Calculated properties

With r²SCAN, we obtain for Tl4V2O7 (P-3m1) an average volume per atom of 18.3 Å^3/atom. Measurements on Tl4V2O7 (P-3m1) find a volume of 18.17 Å³/atom (293 K, diffraction).
With r²SCAN, we obtain for NaLi₆CaCo₁₀Al₁₂ (#99) a formation energy from the elements of -0.34 eV/atom.
Calculations on Fr2Si4O9 (P63/m) with HSE06 yield a computed Eg of 6.41 eV.
Calculations on Ba4AcIn2SnO10 (P4/mmm) with PBEsol yield a bulk modulus B of 97 GPa.
With r²SCAN, we obtain for a neutral C vacancy defect in ScTiC₂ (#166) an E_vac (most electronegative element) of -0.93 eV and a ΔM_tot per vacancy of 0.00 μ_B.
Calculations on MnIn₁₈Ga₁₇As₃₅Se (#6) with r2SCAN+rVV10 yield a shear modulus G of 34 GPa.
Calculations on BaLuAgSe₃ (#63) with r²SCAN yield a calculated density of 6.85 g/cm^3, an E_compound − E_competing phases of -2 meV/atom and an E_coh per atom of 4.55 eV/atom.
With RPBE, we obtain for a (0 0 1)-oriented Ag₂MgSiS₄ surface (#121) a DFT (RPBE) adsorption energy for H* of 1.50 eV.
Calculations on CaAl₂As₂ (#166) with HSE06 yield a computed lowest direct bandgap of 1.66 eV and a computed band gap with SOC of 0.72 eV.
Calculations on Mg₃Te₂I₂ (#164) with G0W0 with spin-orbit coupling yield a computed Eg of 2.93 eV.
With r2SCAN+rVV10, we obtain for Sc₂Te₃ (#166) a bulk modulus B of 30 GPa.
With HSE06, we obtain for Cu₂GeSeS₂ (#44) a formation energy from the elements of -0.42 eV/atom.
With r²SCAN, we obtain for YAg₇Al₆O₁₄ (#148) a net magnetic moment μ of 0.00 Bohr magnetons per atom.
Calculations on Cs₂Ir₃Sb₃ (#193) (face: (0 0 1)) with a learned potential, on slabs that it relaxed and DFT didn't yield a ⟨γ⟩_Wulff (MLIP-relaxed slabs, not DFT-relaxed) of 0.52 J/m2, a fractional contribution of the dominant facet family to the Wulff surface area, using MLFF-relaxed rather than DFT-relaxed slabs of 59 %, a Wulff shape flatness (MLIP-relaxed slabs, no DFT relaxation) of 2.74, an elongation of the equilibrium crystal shape from slabs relaxed with a machine-learned potential rather than DFT of 1, an ECS sphericity from MLFF-relaxed slabs without DFT relaxation of 0.75 and a {001} contribution to the surface area of the equilibrium crystal shape (ECS), from slabs optimized with an ML potential rather than DFT of 59 %.
With PBEsol, we obtain for CaLaRh₂Al₄ (#11) a bulk modulus B of 78 GPa.
Calculations on Na₂MgAlGe₂ (#115) with r²SCAN yield a bulk modulus B of 37 GPa.